With PET-OMat-S (machine-learned potential), we obtain for V3Ga2 intermetallic in #127 an E_f of -0.1 eV/atom.
With PBEsol+SOC, we obtain for MnSe in P63/mmc (remark: not the ground state) a magnetic moment of 1.9 μB per atom.
With DFT-LDA, we obtain for half-Heusler MnNiSb an atomic volume of 16 Å³/atom. Measurements on it find a volume of 17.29 Å³/atom (diffraction).
Calculations on substitutional barium on the sodium site (BaNa) in NaC (sodium carbide) in #71 (1-in-16 replacement) with HSE (remark: doubtful: it includes the strain energy of another functional's geometry) yield a substitutional energy of 1.0 eV.
With rev-vdW-DF2, we obtain for ZrHf2Se6 (zirconium hafnium selenide) in #162 (remark: doubtful: the gap is so narrow that the bands may be inverted) an electron band mass of 0.42 m_0.
With optB88-vdW, we obtain for a neutral tin vacancy (VSn) in YNbSn intermetallic in #129 (24-atom cell, μ_i = μ_i(pure element)) (remark: doubtful: it includes the strain energy of another functional's geometry) a formation energy E_f of 3.2 eV.
Calculations on Cd6SnO8 in Fm-3m with SevenNet-l3i5 (machine-learned potential) yield an E_f of -1.2 eV/atom.
With GGA-PBEsol, we obtain for a (100)-oriented surface of Ca2MgRh2 intermetallic in #127 (d_slab = 10.4 Å) an electronic density of states near the Fermi level (within about 0.2 eV) of 0.515 states/eV per atom.
With TASK, we obtain for a (001)-oriented surface of RuAsSe in #14 (d_slab = 5.7 Å) an electron affinity (EA) of 4.8 eV.
With r²SCAN, we obtain for CsRbH2Br4 in I422 an E_f of -1.3 eV/atom.
With GGA-PBEsol, we obtain for CoAl6 intermetallic in #2 an electronic density of states near the Fermi level (within about 0.4 eV) of 0.424 states/eV per atom.
With r2SCAN+D3(BJ), we obtain for HRhS2 in #31 a hole effective mass (harmonic mean over directions) of 0.885 m_0.
With GGA-PBEsol, we obtain for a (001)-oriented surface of Pt2AuAg8 intermetallic in #12 (d_slab = 18.3 Å) a work function Φ of 4.6 eV.
Calculations on CsBeCuS2 (cesium beryllium copper sulfide) in #67 with HSE yield a calculated maximum gap around the Fermi energy of 2.860 eV and a calculated gap between the highest occupied and lowest unoccupied levels of 2.860 eV.
Calculations on neutral tin on the titanium site (SnTi) (next to 4 S and 2 Se) in a sheet of SnTiS3Se (36 atoms per supercell) with HSE12s (remark: doubtful) yield an electron affinity (EA) of 5.4 eV.
Calculations on neutral hydrogen in an interstitial position (H_i) in MgIn4Ga4 intermetallic in #139 (27-atom cell, μ_i = μ_i(pure element)) with r2SCAN+SOC (remark: doubtful: it includes the strain energy of another functional's geometry) yield a formation energy E_f of 1.2 eV.
With HSEsol, we obtain for Y3Se2 in R-3c a calculated bandgap energy of 0.0 eV.
With DFT-LDA, we obtain for neutral tin on the selenium site (SnSe) (next to 2 Ge and 1 Sn) in a sheet of Ge6SnSe8 (30 atoms per supercell) a VBM depth below vacuum of 5.1 eV.
Calculations on substitutional cobalt on the titanium site (CoTi) in A15 AuTi3 (1-in-24 replacement) with HSE yield an electronic density of states near the Fermi level (within about 0.4 eV) of 0.562 states/eV per atom.
With GGA-PBEsol, we obtain for Sr2Pd intermetallic in #140 an atomic volume of 32 Å³/atom.
Calculations on MgCd5Ga2 intermetallic in #38 with GGA-PBEsol yield an atomic volume of 20 Å³/atom.
With HSE, we obtain for substitutional palladium on the tantalum site (PdTa) in wolframite-type TaGaO4 (1-in-4 replacement) a calculated maximum gap around the Fermi energy of 1.976 eV, a calculated gap between the highest occupied and lowest unoccupied levels of 0.688 eV, a net spin magnetic moment per cell of 1 μB and a maximum atom-resolved spin moment of 0.306 μB. Experiment gives undoped TaGaO4 (P2/c) a band gap of 4.61 eV (powder, diffuse reflectance).
With HSE, we obtain for substitutional silver on the gold site (AgAu) in TmNi4Au intermetallic in #216 (1-in-4 replacement) (remark: doubtful: it includes the strain energy of another functional's geometry) a substitutional energy of -8.1 eV.
With HSE12s, we obtain for a (110)-oriented surface of CoFe intermetallic in #221 (d_slab = 7.9 Å) a calculated bandgap energy of 0.0 eV. In the lab, bulk CoFe (phase not stated) shows a band gap of 0 eV (metallic, no gap).
Calculations on Ni substituting for Rh (11-fold site) in SrRh6Sb3As in P-6m2 (1 in 18) with r2SCAN+rVV10 yield a substitutional energy of 0.8 eV.
With r²SCAN, we obtain for ZrTaN3 (zirconium tantalum nitride) in #62 an atomic volume of 11 Å³/atom.
With HSE, we obtain for Nb2W8Mo intermetallic in #12 an electronic density of states near the Fermi level (within about 0.4 eV) of 0.322 states/eV per atom.
Calculations on substitutional carbon on the oxygen site (CO) (5-fold site) in orthorhombic SnCd2O4 (1-in-16 replacement) with r2SCANh yield a calculated maximum gap around the Fermi energy of 1.194 eV, a calculated gap between the highest occupied and lowest unoccupied levels of 1.194 eV, a net spin magnetic moment per cell of 2 μB and a maximum atom-resolved spin moment of 0.703 μB.
Calculations on a (110)-oriented surface of LaYAgAl intermetallic in #99 (d_slab = 5.0 Å) with r²SCAN yield a specific surface energy of 1.0 J/m2.
Calculations on Co2Ru4Ge2Si in Amm2 with HISS yield a calculated bandgap energy of 0.0 eV.
Calculations on Ru2ZnO6 (ruthenium zinc oxide) in #136 with HSE (remark: doubtful: the run may have ended in a false, metastable or unconverged electronic or spin state) yield an electronic density of states near the Fermi level (within about 0.4 eV) of 0.401 states/eV per atom.
Calculations on a (010)-oriented surface of Hf3P (hafnium phosphide) in #63 (d_slab = 15.4 Å) with HSE (remark: doubtful: it includes the strain energy of another functional's geometry) yield a specific surface energy of 2.1 J/m2.